Task: estimate the GFN1-xTB (tight binding) result for Ga7PAs6 in R3.
Answer: mean atomic volume 24 Å³ per atom

Q: What does CHGNet 0.3.0+D3(BJ) (machine-learned potential) give for lithium bismuth vanadium oxide (LiBiV4O12) in P-1?
A: The mean atomic volume is 12 Å³ per atom.

Task: estimate the LDA result for ordered Cd0.25Zn0.75S0.25Se0.75 in R3m (-2% uniaxial deformation along [1-100]).
Answer: mean atomic volume 22 Å³ per atom

Task: estimate the PBE result for hafnium nickel antimonide (HfNi2Sb) in P63/mmc (biaxially strained by +1.5% in the (11-20) plane).
Answer: mean atomic volume 16 Å³ per atom

Task: estimate the PET-OMAD-S (machine-learned potential) result for ordered Mg0.5Zn0.5SiO3 in R3 (-1.2% uniaxial deformation along [11-20]).
Answer: mean atomic volume 9 Å³ per atom

Q: What does PBE+D3(BJ) give for ordered Cd0.5Zn0.5S in R3m?
A: The mean atomic volume is 22 Å³ per atom.

Task: estimate the MACE-MPA-0 (machine-learned potential) result for 24R-silicon carbide in R3m (biaxially strained by -0.75% in the (0001) plane).
Answer: mean atomic volume 10 Å³ per atom
When unstrained SiC (24-layer polytype, R3m) is measured, the volume is 10.37 Å³/atom (diffraction).

Q: What does PBEsol give for RuCoPtRh in P4mm?
A: The mean atomic volume is 13 Å³ per atom.

Q: What does rigid-ion Morse (force field) give for cubic BTO (biaxially strained by +0.75% in the (001) plane)?
A: The mean atomic volume is 13 Å³ per atom.
As measured, unstrained BaTiO3 (Pm-3m) has a volume of 12.87 Å³/atom (diffraction).

Task: estimate the PET-OMat-S (machine-learned potential) result for Sr4SbNbS8 in C2/m.
Answer: mean atomic volume 27 Å³ per atom

Q: What does PBE give for manganese zinc sulfide (MnZn4S5) in P3m1 (biaxially strained by -1.6% in the (11-20) plane)?
A: The mean atomic volume is 20 Å³ per atom.

Task: estimate the LDA result for ordered In0.75Ga0.25P in I-43m.
Answer: mean atomic volume 19 Å³ per atom

Task: estimate the SevenNet-l3i5 (machine-learned potential) result for SnPb3STe3 in P4/mmm (biaxially strained by +0.5% in the (001) plane).
Answer: mean atomic volume 33 Å³ per atom

Task: estimate the r2SCAN result for zinc blende titanium monocarbide in F-43m.
Answer: mean atomic volume 13 Å³ per atom
Experiment gives TiC (Fm-3m) a volume of 10.13 Å³/atom (diffraction).

Q: What does MEAM (force field) give for AlN in F-43m (-1% uniaxial strain along [001])?
A: The mean atomic volume is 10 Å³ per atom.
In experiments on unstrained AlN (P63mc), the volume is 10.43 Å³/atom (diffraction).

Q: What does PBE give for RbAl3C5 in Amm2?
A: The mean atomic volume is 22 Å³ per atom.

Task: estimate the PET-OMat-S+D3(BJ) (machine-learned potential) result for LiBi8InTe14 in P2/m.
Answer: mean atomic volume 32 Å³ per atom

Task: estimate the PBEsol result for potassium copper oxide (KCuO) in I4/mmm.
Answer: mean atomic volume 19 Å³ per atom
Measurements on KCuO (I4/mmm) find a volume of 19.82 Å³/atom (diffraction).

Q: What does LDA+U give for Ti2SiO2 in I-4m2?
A: The mean atomic volume is 15 Å³ per atom.

Q: What does MACE-MPA-0 (machine-learned potential) give for LiBTe2 in R3m?
A: The mean atomic volume is 23 Å³ per atom.

Q: What does PET-OMAD-S+D3(BJ) (machine-learned potential) give for geikielite (magnesium metatitanate)?
A: The mean atomic volume is 10 Å³ per atom.
As measured, it has a volume of 10.25 Å³/atom (diffraction).

Task: estimate the PET-OMat-S (machine-learned potential) result for B1 lead(II) sulfide.
Answer: mean atomic volume 27 Å³ per atom
As measured, PbS (Fm-3m) has a volume of 25.91 Å³/atom (150 K, diffraction).

Task: estimate the MACE-MPA-0 (machine-learned potential) result for lithium calcium silicide (Li2CaSi) in Fm-3m.
Answer: mean atomic volume 18 Å³ per atom

Q: What does PBEsol give for the Mo-Ag compound MoAg in Cmmm (biaxially strained by +1.2% in the (010) plane)?
A: The mean atomic volume is 16 Å³ per atom.

Q: What does PBE give for Ge3Sn3N8 in Pm?
A: The mean atomic volume is 15 Å³ per atom.

Task: estimate the CHGNet 0.3.0 (machine-learned potential) result for NaO4I in I41/a.
Answer: mean atomic volume 14 Å³ per atom
In the lab, it shows a volume of 14.18 Å³/atom (diffraction).

Q: What does PBEsol give for ordered Mg0.25Cd0.5Zn0.25Te in Pm (6 GPa)?
A: The mean atomic volume is 29 Å³ per atom.

Q: What does PBE give for MgAl in R-3m?
A: The mean atomic volume is 20 Å³ per atom.

Task: estimate the LDA result for GeSi5 in P3m1 (4 GPa).
Answer: mean atomic volume 19 Å³ per atom

Q: What does PET-OMat-S (machine-learned potential) give for cesium potassium yttrium chloride (Cs2KYCl6) in Fm-3m?
A: The mean atomic volume is 36 Å³ per atom.

Task: estimate the PBE result for europium nickel arsenide (EuNi2As2) in I4/mmm.
Answer: mean atomic volume 17 Å³ per atom

Q: What does LDA give for tin lead silicide (Sn5Pb7Si4) in P3m1?
A: The mean atomic volume is 31 Å³ per atom.